Computed values

When Cu6GaSn [Pmm2] (+1.6% biaxial strain in the (001) plane) is calculated with WC (remark: doubtful: the k-mesh, or the interpolation on it, may be too coarse), the density of states within about 0.2 eV of the Fermi level is 0.300 states/eV per atom.
When tetrataenite (NiFe) (+0.75% [001] uniaxial strain) is calculated with DFT (PBEsol), the density of states within about 0.2 eV of the Fermi level is 0.642 states/eV per atom, the mean Fermi velocity is 4.624 10⁵ m/s, the spin polarisation near the Fermi level is -42.84 % and the largest spin moment on one atom is 2.678 μB. As measured, unstrained NiFe (alloy, Fm-3m) has an ordered moment of 2.6 μB (for Fe, neutron diffuse scattering).
We ran AM05 on B2 TiFe (+3.6% isotropic strain within the (001) plane) (remark: doubtful) and found that its density of states within about 0.2 eV of the Fermi level is 0.372 states/eV per atom.
When hexagonal Ti₃Pd₃GeSi₂ [P6̄2m] is calculated with SCAN, the density of states within about 0.2 eV of the Fermi level is 0.480 states/eV per atom.
When rhombohedral TaTiSi₂ [R3̄m] (-3% isotropic strain within the (0001) plane) is calculated with RPBE, the density of states within about 0.2 eV of the Fermi level is 0.548 states/eV per atom and the mean Fermi velocity is 4.335 10⁵ m/s.
We ran DFT (PBE) on cubic NaPb [Pm3̄m] and found that its density of states within about 0.2 eV of the Fermi level is 0.425 states/eV per atom and its mean Fermi velocity is 11.80 10⁵ m/s.
We ran DFT (r2SCAN) on orthorhombic ordered Hf₀.₇₅Ti₀.₂₅N [Pmm2] (-1.5% [001] uniaxial strain) (remark: doubtful) and found that its density of states within about 0.2 eV of the Fermi level is 0.282 states/eV per atom.
We ran WC on bcc Fe [Im-3m] and found that its density of states within about 0.2 eV of the Fermi level is 0.968 states/eV per atom, its mean Fermi velocity is 4.034 10⁵ m/s, its spin polarisation near the Fermi level is 46.54 % and its largest spin moment on one atom is 2.193 μB. Measurements on it find an ordered moment of 2.2 μB (bcc, for Fe, 0 K, neutron diffraction).
When trigonal Si₂CGe [P3m1] (-1% isotropic strain within the (101̄0) plane) is calculated with DFT (PBE), the density of states within about 0.2 eV of the Fermi level is 0.232 states/eV per atom, the energy relative to the unstrained cell is 1.924 meV/atom and the mean in-plane stress, positive in tension is -2.031 GPa.
We ran optB86b-vdW on tetragonal TlGaSeTe [P4mm] and found that its density of states within about 0.2 eV of the Fermi level is 0.411 states/eV per atom and its mean Fermi velocity is 6.416 10⁵ m/s.
We ran DFT (PBEsol) on tetragonal ThPt₂Si₂ [P4/nmm] (-2% isotropic strain within the (001) plane) and found that its density of states within about 0.2 eV of the Fermi level is 0.362 states/eV per atom and its mean in-plane stress, positive in tension is -4.587 GPa.
When orthorhombic FeCoNi₂ [Pmm2] (-3% isotropic strain within the (001) plane) is calculated with DFT (PBE), the density of states within about 0.2 eV of the Fermi level is 0.718 states/eV per atom, the spin polarisation near the Fermi level is -52.68 % and the largest spin moment on one atom is 2.704 μB.
We ran DFT (LDA) on orthorhombic CrGe₂S₃ [Immm] and found that its density of states within about 0.2 eV of the Fermi level is 0.259 states/eV per atom, its spin polarisation near the Fermi level is 99.82 % and its largest spin moment on one atom is 3.927 μB.
When tetragonal ordered Cu₂Sb₀.₅As₀.₅ [P4mm] (+2.25% isotropic strain within the (001) plane) is calculated with LAK, the density of states within about 0.2 eV of the Fermi level is 0.327 states/eV per atom, the energy relative to the unstrained cell is 5.983 meV/atom and the mean in-plane stress, positive in tension is 3.091 GPa.
When trigonal PbSi₂C₂Sn [P3m1] is calculated with DFT (r2SCAN), the density of states within about 0.2 eV of the Fermi level is 0.293 states/eV per atom.
When monoclinic Nb₄Ta₂C₃ [C2/m] is calculated with DFT (PBE), the density of states within about 0.2 eV of the Fermi level is 0.335 states/eV per atom.
We ran DFT (PBE) on tetragonal ZrZn₂Ge [P4/mmm] and found that its density of states within about 0.2 eV of the Fermi level is 0.347 states/eV per atom and its mean Fermi velocity is 6.877 10⁵ m/s.
When an isolated sheet of ordered GeSTe₀.₅Se₀.₅ (biaxial in-plane strain ε = -0.8%) is calculated with revPBE, the density of states within about 0.2 eV of the Fermi level is 0.308 states/eV per atom.
We ran DFT (PBEsol) on Ru3Co [Imm2] (-1.5% uniaxial strain along [010]) and found that its density of states within about 0.2 eV of the Fermi level is 1.007 states/eV per atom, its mean Fermi velocity is 4.010 10⁵ m/s, its spin polarisation near the Fermi level is 4.27 %, its largest spin moment on one atom is 0.695 μB, its energy relative to the unstrained cell is 4.865 meV/atom and its uniaxial stress, positive in tension is -8.165 GPa.
When rhombohedral CuMnS₂ [R3̄m] (keeping the CuMnSe₂ lattice) is calculated with DFT (LDA), the density of states within about 0.2 eV of the Fermi level is 0.336 states/eV per atom, the mean Fermi velocity is 5.307 10⁵ m/s, the spin polarisation near the Fermi level is 98.27 % and the largest spin moment on one atom is 3.910 μB.
We ran RPBE on tetragonal HfTaO₄ [I4̄m2] (at p = 12 GPa) and found that its density of states within about 0.2 eV of the Fermi level is 0.468 states/eV per atom.
We ran DFT (PBEsol) on hexagonal ScTaSbP [P6̄m2] (-2.4% [11̄00] uniaxial strain) and found that its density of states within about 0.2 eV of the Fermi level is 0.390 states/eV per atom, its energy relative to the unstrained cell is 3.723 meV/atom and its uniaxial stress, positive in tension is -2.607 GPa.
We ran DFT (PBEsol) on KBi2 [Fd-3m] (+3.6% biaxial strain in the (001) plane, other dimensions held) (remark: doubtful) and found that its density of states within about 0.2 eV of the Fermi level is 0.620 states/eV per atom.
We ran PBE+D3(BJ) on trigonal Sn₃Se₄Te₂ [P3̄m1] (+2% isotropic strain within the (0001) plane) (remark: doubtful: the k-mesh, or the interpolation on it, may be too coarse) and found that its density of states within about 0.2 eV of the Fermi level is 0.302 states/eV per atom.